First-principles data

wulfenite (lead molybdenum oxide) / r2SCANh / clamped-ion dielectric permittivity ε(∞) 4.67 / lowest optical phonon frequency at Γ 59 cm⁻¹ / max. Gamma-point phonon frequency (incl. LO/TO splitting) 913 cm⁻¹
SrTi2O5 in Pnma / r2SCANh / clamped-ion dielectric permittivity ε(∞) 4.06 / lowest optical phonon frequency at Γ 55 cm⁻¹ / max. Gamma-point phonon frequency (incl. LO/TO splitting) 942 cm⁻¹
Nb2Ba5O10 in Cmc2_1 / r2SCANh / clamped-ion dielectric permittivity ε(∞) 3.90 / lowest optical phonon frequency at Γ -78 cm⁻¹ / max. Gamma-point phonon frequency (incl. LO/TO splitting) 806 cm⁻¹
chalcopyrite copper gallium ditelluride / HSE06+D3 / clamped-ion dielectric permittivity ε(∞) 9.42 / lowest optical phonon frequency at Γ 55 cm⁻¹ / max. Gamma-point phonon frequency (incl. LO/TO splitting) 236 cm⁻¹ [measured: electronic permittivity = 8 (298 K, from refractive index squared)]
zinc-blende CdS in F-43m / DFT-r2SCAN / clamped-ion dielectric permittivity ε(∞) 5.49 / lowest optical phonon frequency at Γ 229 cm⁻¹ / max. Gamma-point phonon frequency (incl. LO/TO splitting) 294 cm⁻¹ [measured: electronic permittivity = 5.27 (zincblende)]
LaGaTeO6 in P312 / DFT-r2SCAN / clamped-ion dielectric permittivity ε(∞) 3.66 / lowest optical phonon frequency at Γ 120 cm⁻¹ / max. Gamma-point phonon frequency (incl. LO/TO splitting) 739 cm⁻¹ / lowest polar phonon frequency 120 cm⁻¹ / static birefringence Δn(0) 0.202
monoclinic lanthanum orthotantalate in P2_1/c / DFT-r2SCAN / clamped-ion dielectric permittivity ε(∞) 4.72 / lowest optical phonon frequency at Γ 30 cm⁻¹ / max. Gamma-point phonon frequency (incl. LO/TO splitting) 866 cm⁻¹ [measured: electronic permittivity = 4.63 (monoclinic P21/c, ceramic, 300 K, infrared reflectivity fit)]
MnCd3Te4 in Pmm2 / PBEsol+U, on the structure from r2SCAN+rVV10 / clamped-ion dielectric permittivity ε(∞) 8.22
AgSbSiO5 in C2/c / r2SCAN0 / clamped-ion dielectric permittivity ε(∞) 3.21 / lowest optical phonon frequency at Γ 40 cm⁻¹ / max. Gamma-point phonon frequency (incl. LO/TO splitting) 1055 cm⁻¹
OsNa2O4 in P-62m / r2SCANh / clamped-ion dielectric permittivity ε(∞) 4.05 / lowest optical phonon frequency at Γ -138 cm⁻¹ / max. Gamma-point phonon frequency (incl. LO/TO splitting) 888 cm⁻¹
Li2ZnSiSe4 in I-4 / r2SCANh / clamped-ion dielectric permittivity ε(∞) 4.87 / lowest optical phonon frequency at Γ 72 cm⁻¹ / max. Gamma-point phonon frequency (incl. LO/TO splitting) 448 cm⁻¹
orthorhombic calcium metaplumbate / PBE0 / clamped-ion dielectric permittivity ε(∞) 4.77 / lowest optical phonon frequency at Γ -5 cm⁻¹ / max. Gamma-point phonon frequency (incl. LO/TO splitting) 651 cm⁻¹
Sr6YAlB6O18 in R-3 / DFT-r2SCAN / clamped-ion dielectric permittivity ε(∞) 3.01 / lowest optical phonon frequency at Γ 96 cm⁻¹ / max. Gamma-point phonon frequency (incl. LO/TO splitting) 1355 cm⁻¹ / mean infrared-active phonon frequency 173 cm⁻¹
Mg3VO4 in Pm-3m / HSE06, on the structure from r2SCAN+U / clamped-ion dielectric permittivity ε(∞) 3.51
monoclinic AlNbO4 in C2/m / r2SCANh / clamped-ion dielectric permittivity ε(∞) 3.75 / lowest optical phonon frequency at Γ 126 cm⁻¹ / max. Gamma-point phonon frequency (incl. LO/TO splitting) 1060 cm⁻¹
A-site-ordered spinel Cr4InLiS8 / HSE06, on the structure from r2SCAN / clamped-ion dielectric permittivity ε(∞) 7.09
triclinic nickel(II) metavanadate / HSE06, on the structure from r2SCAN+U / clamped-ion dielectric permittivity ε(∞) 5.03
Sc4V2O9 in P-3c1 / HSE06, on the structure from r2SCAN+U / clamped-ion dielectric permittivity ε(∞) 4.42
MgAlO(BO3) in Pnma / DFT-r2SCAN / clamped-ion dielectric permittivity ε(∞) 2.86 / lowest optical phonon frequency at Γ 119 cm⁻¹ / max. Gamma-point phonon frequency (incl. LO/TO splitting) 1532 cm⁻¹
BeCdSi2As4 in I-4 / r2SCANh / clamped-ion dielectric permittivity ε(∞) 10.00 / lowest optical phonon frequency at Γ 81 cm⁻¹ / max. Gamma-point phonon frequency (incl. LO/TO splitting) 483 cm⁻¹
CuZn2F5 in Cmcm / r2SCAN0 / clamped-ion dielectric permittivity ε(∞) 2.33 / lowest optical phonon frequency at Γ -98 cm⁻¹ / max. Gamma-point phonon frequency (incl. LO/TO splitting) 561 cm⁻¹
ZnAs2 (zinc diarsenide) in P2_1/c / DFT-r2SCAN / clamped-ion dielectric permittivity ε(∞) 11.45 / lowest optical phonon frequency at Γ 54 cm⁻¹ / max. Gamma-point phonon frequency (incl. LO/TO splitting) 271 cm⁻¹ / mean infrared-active phonon frequency 150 cm⁻¹
Sr3Sn2O7 in Cmc21 / r2SCANh / clamped-ion dielectric permittivity ε(∞) 3.60 / lowest optical phonon frequency at Γ 78 cm⁻¹ / max. Gamma-point phonon frequency (incl. LO/TO splitting) 777 cm⁻¹
Bi4Te5S in Cm / DFT-r2SCAN / clamped-ion dielectric permittivity ε(∞) 22.05